First-principles data

Calculations on Al3Ni2Co in #123 (+2.25% shear strain between [100] and [001]) with r2SCAN+rVV10 yield a calculated energy gap of 0.00 eV.
With r2SCAN0, we obtain for Ga3PAs2 in #119 a calculated energy gap of 2.29 eV.
Calculations on MgZn3O4 in P3m1 (+1.5% uniaxial strain along [0001]) with GW (G₀W₀@PBEsol) yield a calculated energy gap of 2.48 eV. Measurements on Mg0.25Zn0.75O (alloy, wurtzite, P63mc) find a band gap of 3.8 eV (film, 300 K, optical absorption).
Calculations on LaAs in #216 (at 1 GPa) with DFT-PBEsol yield a calculated energy gap of 1.31 eV.